## K2Ag2ZrS4 (C222)
DFT-PBEsol results
E_f: -1.03 eV/atom

## tetragonal lanthanum niobate
DD-RSH-CAM results
calculated VBM–CBM gap: 7.25 eV
experiment: LaNbO4 (monoclinic fergusonite, C2/c): band gap = 4.35 eV (powder, UV-vis diffuse reflectance)

## Zr2VAuN (P4/mmm)
DFT-PBEsol results
DOS near EF (about ±0.2 eV): 0.765 states/eV per atom
shear modulus (VRH average): 82.50 GPa
Hill-averaged Young's modulus: 216.4 GPa
second-order elastic constant C11: 326.5 GPa
second-order elastic constant C12: 102.0 GPa
second-order elastic constant C13: 119.8 GPa

## Hf2V3Pt (R-3m), +0.75% uniaxial strain along [0001]
PET-OMAD-S (machine-learned potential) results
E(ε) − E(0): 0.546 meV per atom
longitudinal stress in uniaxial tension (+) or compression (−): 1.492 GPa

## silica (P6_322), +3.38% shear strain between [11-20] and [1-100]
QSGW results
calculated direct band gap: 10.32 eV
experiment: unstrained SiO2 (P42/mnm): optical gap = 8.75 eV (single crystal, 290 K, optical absorption threshold)

## Ti2Ag (I4/mmm)
DFT-r2SCAN results
calculated density: 6.598 g/cm^3
nearest-neighbor distance averaged over all atoms: 2.830 Å
cell length a: 2.942 Å
unit cell dimension c: 11.84 Å
⟨d⟩ from the Ag site to its 12 NNs: 2.918 Å
experiment: a = 2.95 Å (MoSi2 type (C11b))

## SrPdSn2Si (I4mm)
PET-OMat-S (machine-learned potential) results
min. optical phonon freq. at Γ (imag. as negative): 82.18 cm-1

## Li5AgCu4 (Cmmm)
DFT-r2SCAN results
min. optical phonon freq. at Γ (imag. as negative): 56.78 cm-1

## SrCaBr2 (R-3m), -3% uniaxial strain along [1-100]
PET-OMat-S (machine-learned potential) results
cell volume per atom: 41.8 A^3/atom

## NiAg (R-3m)
EAM (force field) results
shear modulus (VRH average): 37.80 GPa
Hill-averaged Young's modulus: 102.3 GPa
second-order elastic constant C11: 172.6 GPa
second-order elastic constant C12: 87.38 GPa
second-order elastic constant C13: 81.35 GPa
second-order elastic constant C33: 205.7 GPa

## Ta2Cr (P4/nmm)
PBEsol+DMFT results
maximum PM-phase persistent d-shell moment: 0.324 Bohr magnetons
max. d-shell μ_inst: 2.015 Bohr magnetons
quasiparticle mass renormalization: 1.144

## Pb2Sn2TeS2Se (Cm)
PET-OMAD-S (machine-learned potential) results
shear modulus (VRH average): 23.02 GPa
Hill-averaged Young's modulus: 59.23 GPa
maximum zone-centre vibrational frequency of the computational cell: 180.0 cm-1
mixing energy relative to Pb2Sn2S3Se and Pb2Sn2Te3Se in the Cm structure: 11.54 meV per atom
Poisson's ratio from the Hill-averaged bulk and shear moduli: 0.287
isotropic aggregate VP: 3.303 km s⁻¹

## cadmoselite (cadmium selenide)
DFT (LDA) results
remark: without LO-TO splitting
highest phonon wavenumber at q = 0 (without LO–TO splitting): 192 cm-1

## ScAgCuIn (F-43m)
DFT (LDA) results
DOS near EF (about ±0.2 eV): 0.392 states/eV per atom
Fermi velocity averaged over the Fermi surface: 5.963 10⁵ m/s

## Ta3Mo (P4/nmm)
DFT-HSE06 results
cell volume per atom: 17.3 A^3/atom

## FeCoNi4 (Pmm2)
DFT-r2SCAN results
cell length a: 2.469 Å
unit-cell edge length b: 3.530 Å
unit cell dimension c: 7.414 Å
calculated density: 8.982 g/cm^3
nearest-neighbor distance averaged over all atoms: 2.454 Å
mean bond length at the Fe site for 12-fold coordination: 2.489 Å

## MgCdGe2As4 (I-4)
DFT-HSE06 results
E_f: -0.26 eV/atom

## MgCdZn3O5 (Imm2)
DFT-r2SCAN results
CBM effective mass: 0.21 m₀

## GeSi7C2 (R3m), -2% biaxial strain in the (0001) plane
DFT-PBEsol results
remark: without LO-TO splitting
highest phonon wavenumber at q = 0 (without LO–TO splitting): 743 cm-1

## Ir2PtAl4 (R-3m)
DFT-PBEsol results
remark: without LO-TO splitting
highest phonon wavenumber at q = 0 (without LO–TO splitting): 372 cm-1

## AgIn2AsS2 (I-4m2)
DFT-HSE06 results
calculated VBM–CBM gap: 0.82 eV

## SnSi5C4Ge2 (P3m1)
DFT-HSE06 results
DOS near EF (about ±0.4 eV): 0.109 states/eV per atom

## Y2SiMoO8 (I-4), +2.4% biaxial strain in the (001) plane
DFT-r2SCAN results
calculated VBM–CBM gap: 2.61 eV

## CsRb5Au4I2 (C2)
DFT-r2SCAN results
CBM effective mass: 0.47 m₀